Computed values

## rhombohedral Cr2S3, at 300 K
r²SCAN results
lattice thermal conductivity within one 100 nm grain (a): 9.2 W/(m K)
lattice thermal conductivity within one 100 nm grain (b): 9.2 W/(m K)
lattice thermal conductivity within one 100 nm grain (c): 6.1 W/(m K)

## CdGa2Cl8 (C2/m, No. 12)
r2SCAN+rVV10 results
rms displacement along one axis at 298 K (Cd): 0.180 Å
rms displacement along one axis at 298 K (Ga): 0.161 Å
rms displacement along one axis at 298 K (Cl): 0.185 Å

## Sr3Mo2N6 (Imm2), electrons
HSE06+SOC results
highest power factor over relaxation time (300 K): 7.6 ×10¹⁰ W/(m K² s)
highest power factor over relaxation time (600 K): 19 ×10¹⁰ W/(m K² s)
highest power factor over relaxation time (900 K): 30 ×10¹⁰ W/(m K² s)

## Sr2V2O7 (C2/m, No. 12)
r²SCAN results
volume: 16.4 Å³ per atom
experimental value: Sr2V2O7 (P41): volume = 14.50 Å³/atom (diffraction)

## Gd(SO4)F (Pnma, No. 62)
r²SCAN results
rms displacement along one axis at 298 K (Gd): 0.073 Å
rms displacement along one axis at 298 K (S): 0.079 Å
rms displacement along one axis at 298 K (O): 0.116 Å
rms displacement along one axis at 298 K (F): 0.136 Å

## KLaS2 (R-3m)
r2SCAN+rVV10 results
rms displacement along one axis at 298 K (K): 0.126 Å
rms displacement along one axis at 298 K (La): 0.091 Å
rms displacement along one axis at 298 K (S): 0.100 Å

## CsCl-type SmTl
r²SCAN results
remark: without LO-TO splitting
highest zone-center phonon: 79 cm⁻¹

## LaInGeS4 (P21, No. 4), n-type conduction
r2SCAN+SOC results
Seebeck coefficient at 300 K (doping 1e+18 per cm³): -566 μV/K
Seebeck coefficient at 300 K (doping 1e+19 per cm³): -370 μV/K
Seebeck coefficient at 300 K (doping 1e+20 per cm³): -188 μV/K
Seebeck coefficient at 300 K (doping 1e+21 per cm³): -40 μV/K